Simulation summary

HSEsol run on ordered Cd0.5Zn0.5O (space group Cmc2_1, orthorhombic), (010) surface, t_film = 19.0 Å finished: calculated smallest direct gap = 1.091 eV
HSE06 hybrid DFT run on ZnSe (space group P4_2/mnm, tetragonal), (101) surface, t_film = 10.4 Å finished: electron affinity = 3.42 eV [lab value: ZnSe (cubic, F-43m): electron affinity = 4.09 eV]
r2SCAN meta-GGA run on double perovskite Sr2AlNbO6, Nb-site Sn, 1 out of 4 (remark: doubtful) finished: substitution energy = 6.45 eV
HSE06 hybrid DFT run on CaIrO3-type MgGeO3 finished: calculated widest gap near the Fermi level = 4.715 eV, calculated gap between filled and empty levels = 4.715 eV [lab value: MgGeO3 (Pbca): optical gap = 5.68 eV (polycrystal, 295 K, diffuse reflectance)]
r2SCAN meta-GGA run on PbCd5S3Se3 (space group Cm, monoclinic), neutral S vacancy (next to 4 Cd), supercell of 36 atoms finished: mean outward shift of the defect site's first shell of neighbours = -0.250 Å, largest shift of a host atom = 0.844 Å
r²SCAN+SOC run on Y3Al4Ge2 (space group P31m, trigonal), Ge-site As, 1 out of 6 (remark: doubtful: it includes the strain energy of another functional's geometry) finished: substitution energy = -0.46 eV
v2-sregTM run on ZrNi5Si (space group P4/mmm, tetragonal) finished: density of states within about 0.4 eV of the Fermi level = 0.340 states/eV per atom
r2SCAN meta-GGA run on HfNiAuAl (space group P-3m1, trigonal) finished: lattice constant a = 4.241 Å, lattice constant c = 8.338 Å, density = 11.79 g/cm³, mean distance to the nearest neighbour = 2.547 Å, shortest distance between two atoms = 2.520 Å
AM05 run on RhPdNiAl (space group F-43m, cubic), Ni-site Zn, 1 out of 8 finished: density of states within about 0.4 eV of the Fermi level = 1.111 states/eV per atom, spin polarisation near the Fermi level = -38.91 %, largest spin moment on one atom = 0.552 μB
HSE06 hybrid DFT run on CsTl2NbTeSe3 (space group Cm) finished: formation energy = -0.82 eV/atom
GGA-PBEsol run on MgZn3SSe3 (space group P3m1, trigonal), neutral Li at an interstitial site, pure-element reservoirs, 32-atom supercell finished: formation energy = 0.53 eV
HSEsol run on InMnF3 (space group Ama2, orthorhombic), (100) surface, t_film = 8.1 Å (remark: not the ground state) finished: magnetic moment = 1.00 μB/atom
PET-MAD-S 1.6 (machine-learned potential) run on Ga3As2Sb (space group P31m, trigonal), As-site Te (site 2 of 2), 1 out of 12 finished: substitution energy = 0.22 eV
HSEsol run on Hf4TiSSe9 (space group Cm, monoclinic), free-standing 2D crystal, layer count 1 finished: calculated band gap = 0.91 eV
HSE06 hybrid DFT run on CaLa2RuO6 (space group P2_1/c, monoclinic) finished: calculated gap between filled and empty levels = 1.984 eV, largest spin moment on one atom = 1.609 μB
HSE06 hybrid DFT run on ScAuOSe (space group P21) finished: calculated widest gap near the Fermi level = 2.158 eV, calculated gap between filled and empty levels = 2.158 eV